{"compound": "fergusonite yttrium niobate", "method": "r2SCAN meta-GGA", "bulk modulus [GPa]": 150}
{"compound": "FeCo2", "space_group": "I4/mmm, No. 139", "method": "r2SCAN meta-GGA", "bulk modulus [GPa]": 200}
{"compound": "Na8GeO3N2", "space_group": "P1", "method": "r2SCAN meta-GGA", "bulk modulus [GPa]": 38}
{"compound": "BeB10CAs2", "space_group": "Cm, No. 8", "method": "r2SCAN+rVV10", "bulk modulus [GPa]": 184}
{"compound": "Fe2VO5", "space_group": "P4122", "method": "r2SCAN+U", "bulk modulus [GPa]": 148}
{"compound": "LiGeSe", "space_group": "P-3m1", "method": "r2SCAN+rVV10", "bulk modulus [GPa]": 38}
{"compound": "rock-salt nickel(II) oxide", "method": "r2SCAN+U", "bulk modulus [GPa]": 212, "measured": "bulk modulus = 196 GPa (NaCl type, mean cation polyhedral modulus, equals crystal's by symmetry)"}
{"compound": "boron oxyfluoride", "space_group": "Pnma, No. 62", "method": "r2SCAN meta-GGA", "bulk modulus [GPa]": 22}
{"compound": "ScTi4Al15", "space_group": "I4/m, No. 87", "method": "r2SCAN meta-GGA", "bulk modulus [GPa]": 110}
{"compound": "Fe3Ir8Ge", "space_group": "P-62m, No. 189", "method": "r2SCAN meta-GGA", "bulk modulus [GPa]": 282}
{"compound": "Ti8MnPd3In4", "space_group": "P4/mmm", "method": "r2SCAN meta-GGA", "bulk modulus [GPa]": 112}
{"compound": "ZrNb3Mn4Si4", "space_group": "Pm", "method": "r2SCAN meta-GGA", "bulk modulus [GPa]": 156}
{"compound": "α-manganese orthogermanate", "method": "r2SCAN+U", "bulk modulus [GPa]": 121, "measured": "bulk modulus = 123 GPa (olivine, powder, 300 K, high-pressure synchrotron x-ray diffraction)"}
{"compound": "LiCa3IrO6", "space_group": "R-3c", "method": "r2SCAN meta-GGA", "bulk modulus [GPa]": 114}
{"compound": "Ir4CuIn4", "space_group": "Imm2", "method": "r2SCAN meta-GGA", "bulk modulus [GPa]": 154}
{"compound": "Mn6Pd5Al7", "space_group": "P-62m", "method": "r2SCAN meta-GGA", "bulk modulus [GPa]": 122}
{"compound": "Fe2NbSn", "space_group": "Fm-3m", "method": "GGA-PBEsol", "bulk modulus [GPa]": 196}
{"compound": "La3Ti4N8", "space_group": "I4/mmm, No. 139", "method": "r2SCAN meta-GGA", "bulk modulus [GPa]": 170}
{"compound": "ScNi3B", "space_group": "Pm-3m", "method": "r2SCAN meta-GGA", "bulk modulus [GPa]": 179}
{"compound": "TlBa2IrTa2O9", "space_group": "P-3m1, No. 164", "method": "r2SCAN meta-GGA", "bulk modulus [GPa]": 191}
{"compound": "ordered MnCo2Ge0.5Si0.5", "space_group": "P4/mmm, No. 123", "method": "r2SCAN meta-GGA", "bulk modulus [GPa]": 225}
{"compound": "Au3GaO4", "space_group": "P-1, No. 2", "method": "r2SCAN meta-GGA", "bulk modulus [GPa]": 129}
{"compound": "aluminum tungstate", "space_group": "Pbcn, No. 60", "method": "r2SCAN+U", "bulk modulus [GPa]": 53}
{"compound": "Mn2CoIr", "space_group": "P4/mmm, No. 123", "method": "r2SCAN meta-GGA", "bulk modulus [GPa]": 168}